Computed values

B20 RuGe (space group P2_13) | B3LYP (remark: doubtful: the step to a band edge, which was taken from another method's bands, may not hold here) | theoretical band gap 0.99 eV [experiment: band gap = 0.15 eV (B20 cubic, ceramic, electrical resistivity)]
Cd4SSe3 (space group R3m) | HSEsol | theoretical band gap 1.44 eV
B2 NiSi (space group Pm-3m) | PW91 | theoretical band gap 0.00 eV [experiment: NiSi (Pnma): band gap = 0 eV (a metal, no gap)]
WSSe, 2D sheet, biaxial in-plane strain ε = -1.6% | GGA-PBEsol | theoretical band gap 1.73 eV
RbMgScN2 (space group P-4m2) | GW (G₀W₀@PBE) | theoretical band gap 2.21 eV
MgBa2TeO6 (space group Fm-3m) | GGA-PBEsol | theoretical band gap 1.65 eV
Rb2PdCl4 (space group P4/mmm), under biaxial strain of +2.4% in the (001) plane | SCAN | theoretical band gap 1.88 eV
Ca2TiMoO6 (space group I4/m) | rSCAN | theoretical band gap 0.00 eV